Nd3Ni6Si2 (#229) | GGA-PBE (remark: 4f levels left out) | calculated gap between occupied and unoccupied bands at the sampled k-points (may overestimate the band gap, reported as 0 below 0.1 eV): 0.00 eV
NaTlIn2C2 (#187) | PET-MAD-S 1.6 (machine-learned potential) (remark: without LO-TO splitting) | ω_max(Γ): 534 cm-1
α-elemental thallium | GGA-PBEsol | bulk modulus B: 36 GPa; vs measured: bulk modulus 35.9 GPa (298 K, isothermal)
ScInAlN3 (#156) | MACE-MPA-0 (machine-learned potential) | elastic tensor component C44: 99.25 GPa | Voigt-Reuss-Hill Poisson ratio ν_VRH: 0.273 | speed of sound (longitudinal, polycrystalline): 7.803 km/s | transverse sound velocity v_t of the polycrystalline aggregate: 4.357 km/s | Debye characteristic temperature from elastic data: 649.7 K
Li4AlTaO6 (Amm2), -3% biaxial strain in the (100) plane | GGA-PBEsol | a: 4.034 Å | cell length b: 10.02 Å | c lattice constant: 5.991 Å | mass density: 4.549 g cm⁻³ | avg. NN distance r_NN: 1.851 Å | minimum first-shell coordination distance d_min of Li: 1.866 Å
PtPdNi2Si4 (#6) | rev-vdW-DF2 | calculated E_gap: 0.00 eV
Si3Sn (#115), ε_biax = -1.6% in the (001) plane | GFN1-xTB (tight binding) | E_strain: 4.047 meV per atom | half-trace of the in-plane stress tensor (compression negative): -1.730 GPa
WMoO6 (#99) | PET-OMAD-S (machine-learned potential) | ΔE relative to the P4/nmm ordered structure (100% unlike pairs): -2.269 meV per atom
Pb2ZrTiO6 (I4mm) | GGA-PBEsol | calculated direct gap E_g,dir: 2.561 eV
In2GeHfO7 (Cm), -1.5% biaxial strain in the (001) plane | GGA-PBE | average volume per atom: 14.5 Å^3/atom
W2MoVS8 (#25) | PBE+D3(BJ) | formation energy: -0.97 eV atom⁻¹
alpha-B (R-3m), -0.8% biaxial strain in the (10-10) plane | r²SCAN | calculated direct gap E_g,dir: 1.885 eV; vs measured: B (amorphous): smallest direct gap 1.38 eV (film, from spectral dependence of imaginary permittivity, optical constants)
KNaNiF4 (#42), ε_biax = -1.5% in the (001) plane | r²SCAN | CBM effective mass: 4.80 m_e
C15 TaCo2 (Fd-3m) | GGA-PBEsol | net magnetization: 0.23 Bohr magnetons per atom
B2 cobalt monoaluminide, uniaxial strain ∥ [111]: +2% | EAM (force field) | softest optical mode frequency at q = 0 (negative if unstable): 334.1 cm-1
In4AlP5 (#44) | GGA-PBE | hole effective mass (harmonic mean over directions): 0.168 m_e
rock-salt GaN (Fm-3m), -0.8% uniaxial strain along [111] | r²SCAN | average volume per atom: 9.4 Å^3/atom; vs measured: unstrained GaN (P63mc): volume 11.52 Å³/atom (diffraction)
Sc2V2CoCu (#123) | vdW-DF-cx | DOS near E_F (about ±0.2 eV): 0.802 states/eV per atom | spin polarization near the Fermi level: 1.00 % | largest on-site spin moment: 0.597 μB
Pb3ZrTi2O9 (#99) | GGA-PBEsol | a: 3.953 Å | c lattice constant: 12.60 Å | mass density: 8.036 g cm⁻³ | avg. NN distance r_NN: 2.044 Å | minimum first-shell coordination distance d_min of Ti: 1.769 Å | largest Ti–ligand distance in the first coordination shell: 1.994 Å
GeSi3C4 (#25) | r²SCAN+rVV10 | average volume per atom: 11.3 Å^3/atom
hcp aluminium (#194) | GGA-PBE | average volume per atom: 16.5 Å^3/atom; vs measured: Al (Fm-3m): volume 16.41 Å³/atom (diffraction)
Sc3B5N8 (#5), in the unit cell of Al3B5N8 | BLYP | CBM effective mass: 0.97 m_e
VWNbO6 (#8) | PET-OMat-S (machine-learned potential) (remark: doubtful: it relaxed to a cell whose proportions differ from the given one's by over 8%) | softest optical mode frequency at q = 0 (negative if unstable): -111.3 cm-1
Cd2Sb2O7 (cadmium pyroantimonate) (#227) | GGA-PBEsol | formation energy: -1.44 eV atom⁻¹